First-principles data

Formula, Space group, Case, Functional, Remark, Formation energy per atom [eV atom⁻¹], experiment
Bi2Sb2TeSe5, -, sheet, PET-OMAD-S (machine-learned potential), -, -0.26, -
MoTi3N2, Imm2, -, PET-OMat-S (machine-learned potential), -, -1.10, -
Cu3Ni, Pmmm, -, DFT-PBE, doubtful: it includes the strain energy of another functional's geometry, 0.03, -
Zn3MgSi4O12, C2, -, SevenNet-0 (machine-learned potential), -, -2.41, -
VWCN, R3m, -, DFT-PBEsol, -, -0.44, -
SnSiO4, C2221, -, DFT-PBE, -, -2.04, -
Sb2SeSI2, Pmn21, -, DFT-r2SCAN, doubtful: it includes the strain energy of another functional's geometry, -0.42, -
PtSTe, P3m1, -, PET-MAD-S 1.6 (machine-learned potential), doubtful: it relaxed to a cell whose proportions differ from the given one's by over 8%, -0.42, -
NbBaSbO6, P312, -, MACE-MPA-0 (machine-learned potential), -, -2.48, -
Bi4Sb4S6Te3Se3, Pm, -, SevenNet-0+D3(BJ) (machine-learned potential), -, -0.30, -
In2AgCuSe4, I-4, -, DFT (LDA), -, -0.39, -
ZrB12, Fm-3m, -, DFT-PBEsol, -, -0.23, -
Sn2Ti2S7Se, Cm, -, PBE+D3(BJ), -, -0.86, -
rocksalt ScC, -, -, DFT-r2SCAN, -, -0.33, -
Ga5As4Sb, Cm, -, DFT-PBE, doubtful: it includes the strain energy of another functional's geometry, -0.29, -
TiZrSr2O6, P4/mmm, -, DFT-PBE, -, -3.16, -
Na2K2PCl, Pmn21, -, PET-OMat-S (machine-learned potential), -, -0.83, -
SnPb4Te5, R-3m, -, rSCAN, doubtful: it includes the strain energy of another functional's geometry, -0.45, -
Sb6Te5Se, P3m1, -, r2SCAN+D3(BJ), doubtful: it includes the strain energy of another functional's geometry, -0.12, -
In6GaB2Al3Sb12, P1, -, MACE-MPA-0 (machine-learned potential), -, 0.04, -
TiPbO3, I4/mcm, -, RPBE, -, -2.22, "TiPbO3 (macedonite, P4mm): formation enthalpy -1198.7 kJ/mol (298.15 K)"
GeSi4, C2/m, -, MACE-MPA-0 (machine-learned potential), -, 0.00, -
zincblende GaSb, -, -, DFT-PBE, doubtful: it includes the strain energy of another functional's geometry, -0.15, "formation enthalpy -41.9 kJ/mol, or -0.217 eV per atom"
ZrNCl, R-3m, "sheet, 1 layer", PBE+D3(BJ), -, -1.92, -